DFT results

HSE06 run on WHf₃Se₅Te₃ (P3m1, #156) finished: calculated bandgap = 0.00 eV
r2SCAN run on In₄AlAsSb₄ (P4mm, #99) finished: calculated bandgap = 0.00 eV
MS2 run on beta-quartz germanium dioxide finished: calculated bandgap = 3.25 eV; vs observed: GeO2 (rutile, P42/mnm): band gap = 4.68 eV (10 K, optical absorption)
HSE06 run on GeGa₂Se₄, atomically thin sheet finished: calculated bandgap = 0.00 eV